First-principles data

At the r2SCAN level, alpha-strontium metasilicate (space group C2/c, No. 15) (-1% biaxial strain parallel to (010)) shows an a-axis length of 12.23 Å, a unit-cell edge length b of 7.228 Å, a length of lattice vector c of 10.80 Å, a theoretical density of 3.673 g/cc, a mean nearest-neighbour distance of 1.780 Å and a minimum distance from Si to its nearest neighbors of 1.591 Å. Experiment gives SrSiO3 (C2/c) a = 12.305, b = 7.129, c = 10.861 Å (single crystal, single-crystal diffraction, on the paper's own axes). Experiment gives unstrained SrSiO3 (monoclinic, C2/c) a density of 3.65 g/cm³.
According to PET-OMat-S (machine-learned potential), Nb3Se4 (space group P63/m, No. 176) has a formation energy from the elements of -0.87 eV per atom.
At the PBEsol level, V2WO8 (space group P1) (P1 order with 75% unlike pairs) shows a calculated bandgap energy of 1.19 eV.
At the OFR2 level, RuIrO4 (space group Cmmm) (+1% uniaxial strain along [010]) shows a DOS within ~0.2 eV of E_F of 0.462 states/eV per atom, a ΔE vs. the undeformed cell of 1.314 meV per atom and an applied uniaxial stress (σ > 0 for tension) of 4.288 GPa.
At the LDA level, C12H14Cl2N2O8 (space group P-1) (remark: doubtful) shows an electron effective mass of 2.28 m0.
At the PET-OMAD-S (machine-learned potential) level, ordered ScP0.25As0.25Sb0.5 (space group P2/m, No. 10) shows a Voigt–Reuss–Hill shear modulus of 43.77 GPa, an E_Hill of 111.5 GPa, a VRH Poisson's ratio of 0.273, a longitudinal wave velocity of the polycrystalline aggregate of 5.239 km s⁻¹, a S-wave velocity of the polycrystalline material of 2.926 km s⁻¹ and a Debye temperature (elastic) of 348.9 K.
According to PBEsol, ordered Mg0.5Cd0.25Hg0.25Se0.25Te0.75 (space group Pm, No. 6) has a volume per atom of 32.1 Å3/atom.
According to r2SCAN, Pd2Ni (space group Pnma) (no spin) has a DOS within ~0.4 eV of E_F of 1.933 states/eV per atom and a ΔE relative to the ferromagnetic (FM) start of 234.8 meV per Ni atom.
At the HISS level, C16H11ClO (space group P1) (+2.25% uniaxial strain along [010], other dimensions held) (remark: doubtful) shows an electron effective mass of 5.62 m0.
According to PBEsol, TaFe4Au (space group F-43m, No. 216) (remark: without LO-TO splitting) has a highest optical phonon frequency at Γ of 351 cm^-1.
At the r2SCAN level, SrMoNO2 (space group P4/mmm, No. 123) shows a formation energy from the elements of -2.10 eV per atom.
At the r2SCAN level, CsTiSe2 (space group C2/c, No. 15) (-3% biaxial strain in (100), no Poisson relaxation) shows a net magnetic moment μ of 0.25 μB/atom.
At the TPSS level, Pt2TaTe6 (space group C2/m) shows a DOS within ~0.2 eV of E_F of 0.615 states/eV per atom.
According to r2SCAN, titanium dioxide(B) (remark: doubtful) has a m_h* (harmonic average over directions) of 3.807 m0. Experiment gives TiO2 (anatase, I41/amd) a hole mass of 0.8 m_e (298 K).
According to evGW0@r2SCAN, Mg2CdZnTe4 (space group Cm) has a calculated lowest direct bandgap of 2.802 eV.
At the PBEsol level, HfSn3O8 (space group P422, No. 89) shows a median photon energy hν for optical transitions of 7.885 eV.
At the PBEsol level, BaSrCeFeO6 (space group F-43m) shows a net magnetic moment μ of 0.20 μB/atom.
At the HSE06 level, MgTi3Fe4 (space group R-3m, No. 166) (remark: doubtful) shows a net magnetic moment μ of 0.54 μB/atom.
According to AM05, BaPb2Te3 (space group P-3m1, No. 164) (-0.5% biaxial strain parallel to (0001)) has an electron effective mass of 0.18 m0.
At the HSE06 level, CdAl4Sb4Te (space group R3m) shows a calculated bandgap energy of 1.86 eV.
According to r2SCAN+D3(BJ), SbPS (space group P4/nmm) has a theoretical density of 5.231 g/cc, a mean nearest-neighbour distance of 2.714 Å, an a-axis length of 3.710 Å, a length of lattice vector c of 8.524 Å and a mean distance between the sulfur site and the 4 closest atoms of 2.760 Å.
According to PBEsol+DMFT, CoCu5Pd3 (space group Imm2, No. 44) has a highest long-lived on-site d-electron moment in the paramagnetic (PM) phase of 1.762 Bohr magnetons and a largest instantaneous d-shell magnetic moment of 1.903 Bohr magnetons.
According to optB88-vdW, 1T-niobium diselenide (uniaxial strain ε = +1.2% along [1-100]) has a DOS within ~0.2 eV of E_F of 0.640 states/eV per atom and an avg. Fermi velocity v_F of 4.271 10⁵ m/s.
According to LDA, CrFe4Rh (space group F-43m) (+2.25% biaxial strain in the (001) plane, other dimensions held) (remark: doubtful) has a ΔE vs. the undeformed cell of 18.54 meV per atom and an avg. in-plane stress (+ = tension) of 11.21 GPa.
According to MACE-MPA-0 (machine-learned potential), Ta7Ni (space group Im-3m, No. 229) has a volume per atom of 17.3 Å3/atom.
According to r2SCAN, HfTa2Fe3 (space group P4/mmm, No. 123) has a volume per atom of 14.7 Å3/atom.
According to r2SCAN, barium rhodate (BaRhO3) (space group P63/mmc, No. 194) (remark: doubtful) has a mean nearest-neighbour distance of 2.180 Å and a mean distance between the rhodium site and the 6 closest atoms of 2.004 Å.
According to r2SCAN, Fe6BSi2 (space group P-62m, No. 189) (+3% biaxial strain in (0001), no Poisson relaxation) has a mean nearest-neighbour distance of 2.292 Å, a minimum distance from Fe to its nearest neighbors of 2.123 Å and a longest Fe bond length in the first coordination shell of 2.937 Å.
According to LDA, CrRuFe2P4 (space group Pm) has a DOS within ~0.2 eV of E_F of 0.590 states/eV per atom, a spin polarisation of the electronic states near the Fermi level of -38.90 % and a highest spin magnetic moment among all atomic sites of 0.762 Bohr magnetons.
According to r2SCAN, Ga2SnGeO7 (space group Cm) has a volume per atom of 12.2 Å3/atom.
According to SCAN, TiNb2NiCu6 (space group P4mm, No. 99) (remark: doubtful: it includes the strain energy of another functional's geometry) has a formation energy from the elements of -0.02 eV per atom.
According to PET-MAD-S 1.6 (machine-learned potential), VTa5C6 (space group C2/m) has a formation energy from the elements of -0.71 eV per atom.